Simulation summary

We ran r²SCAN+U on Ga2NiTeO6 (space group C2/c) (remark: without LO-TO splitting) and found that its highest zone-center phonon is 776 cm⁻¹.
When L12 Pd3Y (space group Pm-3m) is calculated with r2SCAN meta-GGA (remark: without LO-TO splitting), the highest zone-center phonon is 182 cm⁻¹.
We ran r2SCAN meta-GGA on Zn2CaP2 (space group P-3m1) (remark: without LO-TO splitting) and found that its highest zone-center phonon is 303 cm⁻¹.
We ran r2SCAN meta-GGA on epsilon-CoSi (remark: without LO-TO splitting) and found that its highest zone-center phonon is 441 cm⁻¹. In the lab, it shows a highest zone-centre phonon of 420 cm⁻¹ (single crystal, infrared reflectivity).
When LaCaSrSbO6 (space group Pc) is calculated with r2SCAN meta-GGA (remark: without LO-TO splitting), the highest zone-center phonon is 684 cm⁻¹.
When MnNd2BaS5 (space group I4/mcm) is calculated with r2SCAN meta-GGA (remark: without LO-TO splitting), the highest zone-center phonon is 387 cm⁻¹.
We ran r2SCAN meta-GGA on AlMnGe (space group Pnma) (remark: without LO-TO splitting) and found that its highest zone-center phonon is 334 cm⁻¹.
When CaScAlSiO6 (space group P21/c) is calculated with r2SCAN meta-GGA (remark: without LO-TO splitting), the highest zone-center phonon is 1044 cm⁻¹.
We ran r²SCAN+rVV10 on Ca8Bi3Sb3 (space group C2) (remark: without LO-TO splitting) and found that its highest zone-center phonon is 194 cm⁻¹.
We ran r2SCAN meta-GGA on CuSmBaS3 (space group Cmcm) (remark: without LO-TO splitting) and found that its highest zone-center phonon is 320 cm⁻¹.
We ran r2SCAN meta-GGA on Sc2SrSi3O10 (space group P21/m) (remark: without LO-TO splitting) and found that its highest zone-center phonon is 1075 cm⁻¹.
When GaCaF5 (space group C2/c) is calculated with r2SCAN meta-GGA (remark: without LO-TO splitting), the highest zone-center phonon is 620 cm⁻¹.
We ran r2SCAN meta-GGA on SnCaTeO6 (space group P-31c) (remark: without LO-TO splitting) and found that its highest zone-center phonon is 701 cm⁻¹.
We ran r2SCAN meta-GGA on Sc3AlO6 (space group Cmc21) (remark: without LO-TO splitting) and found that its highest zone-center phonon is 801 cm⁻¹.
We ran PBEsol+U on trirutile-type Ta2NiO6 (remark: without LO-TO splitting) and found that its highest zone-center phonon is 871 cm⁻¹.
We ran r²SCAN+rVV10 on In3SiF7 (space group Cm) (remark: has imaginary modes; without LO-TO splitting) and found that its highest zone-center phonon is 708 cm⁻¹.
We ran r²SCAN+rVV10 on B4O5F2 (space group C2/m) (remark: has imaginary modes; without LO-TO splitting) and found that its highest zone-center phonon is 1450 cm⁻¹.
When Heusler SnHfRu2 is calculated with r2SCAN meta-GGA (remark: without LO-TO splitting), the highest zone-center phonon is 222 cm⁻¹.
When NiAs-type TiSb is calculated with r2SCAN meta-GGA (remark: without LO-TO splitting), the highest zone-center phonon is 243 cm⁻¹.
When Cu3(PO4)F3 (space group R3) is calculated with r2SCAN meta-GGA (remark: without LO-TO splitting), the highest zone-center phonon is 1034 cm⁻¹.
When Sc3LaS6 (space group P21/m) is calculated with r2SCAN meta-GGA (remark: without LO-TO splitting), the highest zone-center phonon is 364 cm⁻¹.
We ran r2SCAN meta-GGA on BiNi2Y5 (space group I4/mcm) (remark: without LO-TO splitting) and found that its highest zone-center phonon is 166 cm⁻¹.
We ran r²SCAN+rVV10 on Y2BaTe4 (space group Pnma) (remark: without LO-TO splitting) and found that its highest zone-center phonon is 190 cm⁻¹.
When Ba2BiRuO6 (space group Fm-3m) is calculated with r2SCAN meta-GGA (remark: has imaginary modes; without LO-TO splitting), the highest zone-center phonon is 706 cm⁻¹.
We ran r²SCAN+U on Ti2MnBa3O9 (space group P63mc) (remark: without LO-TO splitting) and found that its highest zone-center phonon is 774 cm⁻¹.
When gallosilicate sodalite Ga3Na4Si3O12Cl is calculated with r2SCAN meta-GGA (remark: without LO-TO splitting), the highest zone-center phonon is 1051 cm⁻¹.
We ran r2SCAN meta-GGA on CuGd2O4 (space group Cmce) (remark: without LO-TO splitting) and found that its highest zone-center phonon is 605 cm⁻¹. Experiment gives CuGd2O4 (I4/mmm) a highest zone-centre phonon of 545 cm⁻¹ (single crystal, 300 K, infrared reflectance).
We ran r²SCAN+rVV10 on TiTe2 (space group R-3m) (remark: has imaginary modes; without LO-TO splitting) and found that its highest zone-center phonon is 265 cm⁻¹.
We ran r2SCAN meta-GGA on CrBiO4F (space group C2/m) (remark: without LO-TO splitting) and found that its highest zone-center phonon is 975 cm⁻¹.
We ran r2SCAN meta-GGA on Ba2MgH6 (space group P-3m1) (remark: without LO-TO splitting) and found that its highest zone-center phonon is 1231 cm⁻¹.
When YTe2 (space group P4/nmm) is calculated with r²SCAN+rVV10 (remark: without LO-TO splitting), the highest zone-center phonon is 172 cm⁻¹.
When Ba3Te2O9 (space group R-3c) is calculated with r2SCAN meta-GGA (remark: without LO-TO splitting), the highest zone-center phonon is 736 cm⁻¹.